First-principles data

formula, space group, method, atomic volume [Å³ per atom], measured
InSnO2, No. 12, PBEsol, 15.8, -
Pt6Ni5Si, No. 65, r2SCAN, 13.1, -
Ti6AlPb, No. 164, PBEsol, 17.1, -
SrTaIr2Al, I-4m2, PBEsol, 19.7, -
K2HF, R-3m, r2SCAN, 20.4, -
Na2ZrSe3, C2/m, PBEsol, 23.4, volume = 23.81 Å³/atom (diffraction)
MnFeCo3PtNi2, No. 10, HSE06, 12.5, -
LaRh2O6, No. 162, PBEsol, 13.2, -
Cu2C2N2SeS, Cm, PBEsol, 17.8, -
InBi, P4/nmm, rVV10, 32.1, volume = 29.88 Å³/atom (diffraction)
Y2ZnGe, No. 12, HSE06, 22.5, -
Ta3TiMn8Al4, No. 221, PBEsol, 12.9, -
ZrPtPd4, No. 216, EAM (force field), 16.5, -
Nb3HfV2GeSi2, No. 38, PBEsol, 15.6, -
dihafnium nitride (Hf2N), No. 58, PBEsol, 15.0, -
Ba3Sr3Ir3AlGa2, Cm, PET-OMat-S (machine-learned potential), 34.8, -
In6P4SbAs, No. 21, PBEsol, 27.2, -
W4Mn3Cr5Ge2Si2, Fmm2, r2SCAN, 13.3, -
Y3Rh2ZnAu2, No. 40, PBEsol, 19.9, -
γ-InSe, R3m, MACE-MPA-0+D3(BJ) (machine-learned potential), 30.2, -
Mn8V3FeAl4, Pm-3m, PET-OMat-S (machine-learned potential), 12.2, -
Ti12SnPb3, Imm2, r2SCAN, 18.2, -
chalcopyrite cadmium germanium arsenide, -, PBEsol, 25.0, -
FePdSb4, No. 14, r2SCAN, 21.8, -